Experimentally, Ti (P63/mmc) has a volume of 17.64 Å³/atom (diffraction). Within DFT (PBEsol), alpha-Ti [P63/mmc, #194] is found to have a volume of 16.7 Å^3/atom.

A 2D sheet of magnesium zinc chloride MgZnCl4 [C2/m, #12] (1 layer thick) was studied in HSE06@PBE, where its calculated band gap Eg equals 6.06 eV.

Experimentally, Si3N4 (amorphous) has a band gap of 5.0 eV (298 K). beta-Si3N4 [P63/m] was studied in DFT (PBEsol), where its calculated largest gap near EF equals 4.176 eV and its calculated HOMO-LUMO gap equals 4.176 eV.

Within DFT (PBEsol), Ga substituting for Si (site 2 of 2) in HfZrSi2O8 [I-4m2] (1 in 6) is found to have a substitution energy E_sub of 6.09 eV.

A neutral interstitial boron atom (B_{i}) in intermetallic NbAl12 [Im-3, #204] (calculated in a cell of 26 atoms) was studied in DFT (PBEsol), where its DOS within ~0.4 eV of EF equals 0.385 states/eV per atom.

Within HSE06@PBE, Mg5CdSe4S2 [Cm] is found to have a calculated band gap Eg of 3.40 eV.

Neutral interstitial selenium (Se_{i}) in Cd3SSeTe [P3m1, #156] (24-atom supercell, elemental reference states) was studied in PET-OMat-S+D3(BJ) (machine-learned potential), where its E_form equals 1.27 eV.

Within DFT (PBEsol), a neutral S-on-Mo antisite in TaMoS4 [P-6m2] (24-atom cell) is found to have a DOS within ~0.4 eV of EF of 0.455 states/eV per atom.